We ran HLE17 on CsRb3Pd2H8 (space group P-4) (at 2 GPa) and found that its calculated E<sub>gap</sub> is 3.6 eV.
We ran HSE06+D3(BJ) on C<sub>4</sub>N<sub>5</sub>S<sub>3</sub> (space group P-1) (ε = +2% along [010], all other strain components zero) and found that its calculated E<sub>gap</sub> is 0.0 eV.
When Sr<sub>4</sub>MgZnSb<sub>4</sub> (space group Cm) (-1.5% equibiaxial strain in (001)) is calculated with HSE06, the calculated E<sub>gap</sub> is 1.2 eV.
When Na<sub>2</sub>HfF<sub>6</sub> (space group P-31m) is calculated with DD-r2SCANH, the calculated E<sub>gap</sub> is 13.5 eV.
When MoPd<sub>7</sub> (space group I4/mmm) ((100)-plane biaxial strain: -2.25%, cell clamped out of plane) is calculated with OFR2, the calculated E<sub>gap</sub> is 0.0 eV.
When AgAu<sub>5</sub>Cu (space group Imm2) is calculated with r2SCAN, the calculated E<sub>gap</sub> is 0.0 eV.
Measurements on In0.5Ga0.5P (alloy, F-43m) find a band gap of 1.9 eV (298 K, direct, random alloy (disordered Ga/In)). When ordered In<sub>0.5</sub>Ga<sub>0.5</sub>P (space group R3m) (R3m-type order, 12% pairs of dissimilar atoms) is calculated with HSE06, the calculated E<sub>gap</sub> is 1.5 eV.
We ran BEEF-vdW on BaSeP2O8 (space group C2/m) (-4.5% biaxial strain in the (001) plane) and found that its calculated E<sub>gap</sub> is 2.8 eV.
When TiCr<sub>3</sub>C<sub>2</sub>N<sub>2</sub> (space group C2/m) is calculated with PBEsol+DMFT, the calculated E<sub>gap</sub> is 0.0 eV.
We ran TASK on MgZnMo<sub>2</sub>P<sub>4</sub> (space group P-3m1) and found that its calculated E<sub>gap</sub> is 0.0 eV.
We ran HISS on TiTa5Ge3 (space group R3) (+1.6% biaxial strain in the (0001) plane, other dimensions held) and found that its calculated E<sub>gap</sub> is 0.0 eV.
When Pb3CdSe4 (space group P4/mmm) (-4.5% uniaxial strain along [110]) is calculated with MS2, the calculated E<sub>gap</sub> is 0.0 eV.
Experimentally, S (Fddd) at ambient pressure has a band gap of 2.6 eV (300 K). When S (space group P-1) (1 GPa) is calculated with HSE12, the calculated E<sub>gap</sub> is 3.4 eV.
When KHCl<sub>2</sub> (space group P2<sub>1</sub>/m) is calculated with vdW-DF-cx, the calculated E<sub>gap</sub> is 5.7 eV.
When Hf3PtS2Se6 (space group P2/m) (+1% uniaxial strain along [010], other dimensions held) is calculated with r2SCAN50, the calculated E<sub>gap</sub> is 3.1 eV.
We ran HSE06 on LuScGa<sub>2</sub>O<sub>6</sub> (space group P-3) and found that its calculated E<sub>gap</sub> is 4.5 eV.
When Pb<sub>4</sub>CdSe<sub>5</sub> (space group Immm) is calculated with HSE06, the calculated E<sub>gap</sub> is 1.0 eV.
We ran PBEsol on Ca<sub>5</sub>Cd<sub>4</sub>Al (space group P4/mmm) and found that its calculated E<sub>gap</sub> is 0.0 eV.
We ran PBEsol on LaPd<sub>4</sub>Zn (space group F-43m) and found that its calculated E<sub>gap</sub> is 0.0 eV.
When In<sub>7</sub>P<sub>2</sub>As<sub>4</sub>Sb (space group R3m) is calculated with HSE06, the calculated E<sub>gap</sub> is 0.0 eV.
When Al<sub>2</sub>InAs<sub>3</sub> (space group Cmc2<sub>1</sub>) (+0.75% uniaxial deformation along [001]) is calculated with HSE06, the calculated E<sub>gap</sub> is 1.9 eV.
Experimentally, unstrained MgSiN2 (Pna21) has a band gap of 5.6 eV (X-ray emission and absorption). When orthorhombic MgSiN2 (space group Pna21) (+1.6% uniaxial strain along [001]) is calculated with HSE06, the calculated E<sub>gap</sub> is 5.5 eV.
When unstrained MgMoO4 (C2/m) is measured, the band gap is 4.97 eV (single crystal, optical absorption edge). We ran HSE06 on beta-MgMoO4 (space group C2/m) (+4.5% uniaxial strain along [100]) and found that its calculated E<sub>gap</sub> is 5.3 eV.
When Cu<sub>5</sub>AuSn<sub>2</sub> (space group Amm2) (-2.25% equibiaxial strain in (001)) is calculated with LDA+SOC, the calculated E<sub>gap</sub> is 0.0 eV.
We ran DD-PBE0 on CuCN (space group R3m) and found that its calculated E<sub>gap</sub> is 4.1 eV.
Experimentally, unstrained Nb3Ir (A15, Pm-3n) has a band gap of 0 eV (a metal, no gap). We ran rMS-RPBEl on Nb3Ir (space group Pm-3n) (+2.4% biaxial strain in the (111) plane, other dimensions held) and found that its calculated E<sub>gap</sub> is 0.0 eV.
We ran PBEsol+DMFT on MnPt<sub>3</sub> (space group P4/mmm) (+2.4% equibiaxial strain in (001)) and found that its calculated E<sub>gap</sub> is 0.0 eV.
When KBaSb (space group P-62m) is calculated with HSE06, the calculated E<sub>gap</sub> is 1.2 eV.
We ran HSE06 on Ta2NbPO10 (space group Cm) and found that its calculated E<sub>gap</sub> is 3.7 eV.
We ran HSE06 on brownmillerite Sr<sub>2</sub>In<sub>2</sub>O<sub>5</sub> (space group Ima2) (ε = -1.5% along [010], all other strain components zero) and found that its calculated E<sub>gap</sub> is 2.4 eV.
We ran rev-vdW-DF2 on Nb<sub>2</sub>Mo<sub>3</sub> (space group C2/m) and found that its calculated E<sub>gap</sub> is 0.0 eV.
When TiVSn2S8 (space group P-3m1) (-2.4% biaxial strain in the (0001) plane) is calculated with PBEsol+SOC (remark: doubtful: so small a gap may close between the k-points), the calculated E<sub>gap</sub> is 0.0 eV.